Calculated properties

PBEsol run on Pt3TeO6 (R3), on the lattice of Ni3TeO6 finished: average nearest-neighbor distance ⟨dNN⟩ = 2.001 Å, Pt-site bond length averaged over the 6 nearest neighbours = 2.106 Å
PBE run on lead metastannate (Amm2, No. 38) (remark: doubtful) finished: computed band gap = 0.85 eV [measured: PbSnO3 (Fd-3m): band gap 2.8 eV (powder, UV-vis diffuse reflectance)]